DFT results

DFT (PBEsol) run on orthorhombic PtNi (Pmma, #51), at 6 GPa finished: net magnetization = 0.5 Bohr magnetons per atom; vs experiment: Ni0.5Pt0.5 (alloy, Fm-3m) at ambient pressure: saturation moment per atom 0.22 μB (average moment per atom)